Computed values

Calculations on BaFe2Cr2O8 (space group R-3) with r²SCAN yield a total magnetic moment per atom of 0.00 μB per atom.
Calculations on KAl2Ga (space group F-43m, #216) with r²SCAN yield a formation energy per atom of 0.32 eV per atom.
With r²SCAN, we obtain for rock-salt ScS (space group Fm-3m, #225) an atomic volume of 17.7 Å3/atom. In experiments on ScS (Fm-3m), the volume is 17.23 Å³/atom (diffraction).
With r²SCAN, we obtain for W3Mo (space group P2/m, #10) a density of states within about 0.2 eV of the Fermi energy of 0.417 states/eV per atom and an average Fermi velocity of 8.117 10⁵ m/s.
With GGA-PBEsol, we obtain for an ultrathin sheet of GeSb2Se4 (remark: doubtful: the gap is so narrow that the bands may be crossed or inverted) a calculated minimum direct energy gap of 0.343 eV.
With PET-OMat-S (machine-learned potential), we obtain for TbN (space group Fm-3m) (+1.6% uniaxial strain along [111]) an energy difference ΔE with respect to the unstrained lattice of 3.495 meV atom⁻¹ and a σ_uniaxial (tensile > 0) of 4.580 GPa.
With GGA-PBEsol, we obtain for RbAgCuBr4 (space group P4/nmm) an atomic volume of 34.0 Å3/atom.
Calculations on WZ AlAs (+3% isotropic strain within the (0001) plane) with rev-vdW-DF2 yield an energy difference ΔE with respect to the unstrained lattice of 19.51 meV atom⁻¹ and a mean biaxial stress (tension positive) of 4.220 GPa.
With r²SCAN, we obtain for TeMoO6 (space group Cmmm, #65) an atomic volume of 14.6 Å3/atom.
Calculations on GeSi3 (space group P3m1, #156) (+2.4% (0001) biaxial strain, out-of-plane dimension fixed) with GGA-PBE yield a mean distance to the closest neighbouring atom of 2.415 Å, a shortest Si–neighbor distance in the first coordination shell of 2.397 Å and a largest Si–ligand distance in the first coordination shell of 2.452 Å.
Calculations on Mo4Se5S3 (space group Cm) (+0.5% uniaxial strain along [010]) with r²SCAN+D3(BJ) yield a largest Mo–ligand distance in the first coordination shell of 2.532 Å and a mean transverse normal strain of -0.094 %.
With GFN1-xTB (tight binding), we obtain for NbMoS3Se (space group P3m1, #156) (remark: doubtful: it relaxed to a cell whose proportions differ from the given one's by over 8%) a lowest zone-center optical phonon frequency (negative if imaginary) of 11.03 1/cm.